DFT results

MgZn₃C₄N₈ (R3̄m) by PET-OMat-S (machine-learned potential) => V/N 11.1 Å³ per atom
Ca4Ir (I41/amd) by PET-MAD-S 1.6 (machine-learned potential) => V/N 33.6 Å³ per atom
Fe₃PtNi₄ (Cmmm) by DFT (PBEsol) => V/N 11.4 Å³ per atom
MgGaVS₃Se (Cm) by MACE-MPA-0 (machine-learned potential) => V/N 23.6 Å³ per atom
HfRhNiSn (F4̄3m) by r2SCAN meta-GGA => V/N 16.1 Å³ per atom
BaPbTi₂O₆ (Pmm2) by HSE06 hybrid DFT => V/N 12.7 Å³ per atom
Ba2Ga2SnGeSb6 (Pm) by PET-OMat-S (machine-learned potential) => V/N 32.9 Å³ per atom
zinc(II) selenide (ZnSe) (R3m) by Stillinger-Weber (force field) => V/N 22.8 Å³ per atom [measured: ZnSe (F-43m): volume 22.76 Å³/atom (diffraction)]
Cu2CdGeSe4 (Fmm2) by BEEF-vdW => V/N 24.6 Å³ per atom
MgZnIn4Si2N8 (Amm2) by r2SCAN meta-GGA => V/N 12.9 Å³ per atom
nickel monosilicide (NiSi) (Pmmn) by DFT (PBEsol) => V/N 11.3 Å³ per atom [measured: NiSi (Pnma): volume 12.10 Å³/atom (diffraction)]
TiMoWO₉ (P4mm) by PET-OMat-S (machine-learned potential) => V/N 14.4 Å³ per atom